Simulation summary

antiperovskite Ca3PbO in Pm-3m was studied in HSE03, where its calculated minimum direct band gap equals 0.236 eV.
HfZrCN in P2/m (-0.5% uniaxial strain along [001]) was studied in optB86b-vdW, where its calculated band gap equals 0.0 eV.
Within PET-OMAD-S (machine-learned potential), 2H-copper gallium oxide (remark: without LO-TO splitting) is found to have a highest phonon wavenumber at q = 0 (without LO–TO splitting) of 744 cm⁻¹. As measured, CuGaO2 (rhombohedral delafossite, R-3m) has a highest zone-centre phonon of 729 cm⁻¹ (Raman spectroscopy).
Within GFN1-xTB (tight binding), skippenite (Bi2Se2Te) in R-3m (+1.6% uniaxial strain along [11-20]) is found to have an elastic strain energy of 0.835 meV per atom and a tension-positive uniaxial stress of 0.608 GPa.
Within DFT-PBEsol, monoclinic Li2Ag3F6 in C2/m (remark: doubtful: the average over energy may be far from the value at the Fermi level itself, and can even change the other way) is found to have a near-Fermi-level density of states (DOS, window half-width ≈ 0.4 eV) of 0.455 states/eV per atom.
Within DFT (LDA), a nanosheet of tungsten disulfide (WS2) (in-plane strain: +4.8%, biaxial) is found to have a calculated band gap of 0.9 eV.
monoclinic Mg3Cd5O8 in Pm was studied in DFT-PBEsol, where its calculated band gap equals 0.3 eV.
Within PBE+D3(BJ), trigonal In3GaSe2S2 in P3m1 (-1.5% (0001) biaxial strain) is found to have an out-of-plane strain normal to (0001) of 0.904 %.
Within PET-OMat-S (machine-learned potential), GaAl2As3 in Imm2 is found to have a bulk modulus B of 64 GPa.
orthorhombic Ba2OI2 in Ibam (ε_biax = -2.25% in the (001) plane, all other strains zero) was studied in DFT-PBE, where its elastic strain energy equals 6.998 meV per atom and its average in-plane stress (tensile positive) equals -1.334 GPa.
rhombohedral GeSb2SeTe3 in R3m (+1.6% (0001) biaxial strain) was studied in rev-vdW-DF2, where its unit cell dimension a equals 4.298 Å, its unit cell dimension c equals 38.40 Å, its ρ equals 6.309 g/cm3, its mean nearest-neighbor separation equals 2.966 Å, its minimum first-shell distance around Se equals 2.877 Å and its distance from Se to its farthest first-shell neighbor equals 2.877 Å.
Within DFT (LDA), AgCu5Sn2 in Pmm2 (-0.8% biaxial strain in the (001) plane) is found to have a calculated band gap of 0.0 eV.
orthorhombic AlB3N4 in Pmm2 (under an applied pressure of 1 GPa) was studied in PBE0@PBE, where its calculated minimum direct band gap equals 5.405 eV.
Within DFT-PBE, BiTaO4 in Cmc21 (+1.5% uniaxial strain along [100], other dimensions held) is found to have a hole effective mass (harmonic mean over directions) of 1.396 m0, an elastic strain energy of 3.372 meV per atom and a tension-positive uniaxial stress of 5.253 GPa.
Within DFT-PBEsol, zinc-blende ZnS in F-43m (+2% (111) biaxial strain) (remark: doubtful) is found to have an average in-plane stress (tensile positive) of 2.895 GPa.
Within DFT-HSE06, Al3BP2As2 in Pmm2 is found to have a calculated minimum direct band gap of 1.444 eV.